First-principles data

crystal & symmetry & case & functional & remark & highest phonon wavenumber at q = 0 (without LO–TO splitting) [cm⁻¹] & measured \\
\hline
Ca2ZnCd3Ga2Al2 & C2 & - & SevenNet-0 (machine-learned potential) & without LO-TO splitting & 241 & - \\
In$_2$Al$_5$As$_4$P$_3$ & #160 & (0001) plane strained biaxially by +1% & PBEsol & without LO-TO splitting & 437 & - \\
zinc-blende SiGe & - & - & PBEsol & without LO-TO splitting & 406 & Si0.5Ge0.5 (diamond-type random alloy, Fd-3m): highest zone-centre phonon = 490 cm⁻¹ (film, 300 K, Raman scattering) \\
ZrTaSi & #139 & [001]–[100] shear strain: +4.5% & HSE06 & without LO-TO splitting & 359 & - \\
W$_2$Al & #164 & - & PBEsol & without LO-TO splitting & 308 & - \\
Ti$_3$Ag & #223 & - & PBEsol & without LO-TO splitting & 300 & - \\
Cu$_2$CdSnS$_2$Se$_2$ & #42 & - & PET-OMat-S (machine-learned potential) & without LO-TO splitting & 291 & - \\
B1 InAs & - & (001) plane strained biaxially by -1% & HSE06 & without LO-TO splitting & 127 & unstrained InAs (zinc blende, F-43m): highest zone-centre phonon = 218.7 cm⁻¹ (300 K, micro-Raman backscattering) \\
bct Si & #139 & at a pressure of 4 GPa & r2SCAN & without LO-TO splitting & 569 & Si (Fd-3m) at ambient pressure: highest zone-centre phonon = 520 cm⁻¹ (Raman scattering) \\
ZrTiO$_4$ & #7 & - & PBEsol & without LO-TO splitting & 767 & ZrTiO4 (zirconium titanate, Zr/Ti disordered, Pbcn): highest zone-centre phonon = 790 cm⁻¹ (powder, Raman spectroscopy) \\
Na$_2$LiPO$_4$ & #121 & - & PBEsol & without LO-TO splitting & 987 & - \\
Mg$_2$Hg$_3$Zn$_3$Se$_8$ & #156 & - & PBEsol & without LO-TO splitting & 309 & - \\
GeS & #156 & +2% biaxial strain in (0001), no Poisson relaxation & rev-vdW-DF2 & without LO-TO splitting & 330 & - \\
CaN$_2$Cl$_2$ & #12 & (001) plane strained biaxially by +2.4% & rVV10 & without LO-TO splitting & 2310 & - \\
TiHg2Cu3 & P-3m1 & - & PBEsol & without LO-TO splitting & 221 & - \\
fergusonite LuNbO$_4$ & #15 & (001) plane strained biaxially by +2% & PET-MAD-S 1.6 (machine-learned potential) & without LO-TO splitting & 748 & - \\
CaAu$_2$O$_4$ & #88 & - & PBEsol & without LO-TO splitting & 623 & - \\
PtTe$_5$ & #10 & - & HSE06 & without LO-TO splitting & 174 & - \\
In3Ga2P4Sb & R3m & +1.6% biaxial strain in the (0001) plane, other dimensions held & PBEsol & without LO-TO splitting & 343 & - \\
K2Li2TiSe4 & C222 & - & PBEsol & without LO-TO splitting & 448 & - \\
Zn$_5$S$_4$Te & #156 & - & r2SCAN & without LO-TO splitting & 340 & - \\
Ga3AlNAs3 & Pm & -0.5% biaxial strain in the (001) plane & GFN1-xTB (tight binding) & without LO-TO splitting & 384 & - \\
Ba$_2$Mg & #139 & - & LDA & doubtful: it relaxed to a cell whose proportions differ from the given one's by over 8%; without LO-TO splitting & 175 & - \\
RbIn$_2$BiI$_6$ & #146 & - & PBEsol & without LO-TO splitting & 105 & - \\